Computed values

Formula & Symmetry & System & Functional & Remark & Computed widest gap near the Fermi level [eV] & Computed gap between filled and empty levels [eV] & experimental value \\
\hline
wurtzite-stannite Cu2ZnSiSe4 & - & - & r2SCAN0 & - & 2.704 & 2.704 & band gap = 2.2 eV (orthorhombic, wurtzite-derived) \\
triclinic Fe3Al2Si3 & P-1 & - & DD-PBE0 & - & 0.473 & 0.473 & band gap = 0.18 eV (polycrystal, Arrhenius plot of resistivity) \\
WReS4 & - & I substituting for S (IS) (site 3 of 4) in a sheet, site fraction 1/24 & HSE & doubtful: a missing or small moment may come from starting with too little spin, or none & 0.926 & 0.000 & - \\
Zn4STe3 & P1 & neutral Te vacancy (site 2 of 3), 32-atom cell & HISS & - & 2.094 & 2.094 & - \\
In7GaP6As2 & Pm & - & HISS & - & 1.495 & 1.495 & - \\
monoclinic ordered CdS0.2Se0.8 & Cm & - & M08-HX & - & 3.994 & 3.994 & - \\
Li2PdBr6 & P-31m & - & GW (G0W0 from r2SCAN) & - & 2.795 & 2.795 & - \\
trigonal Ca2MgO3 & P-3m1 & S substituting for O (SO) (next to 3 Ca and 3 Mg), site fraction 1/12 & HSE & - & 5.229 & 5.229 & - \\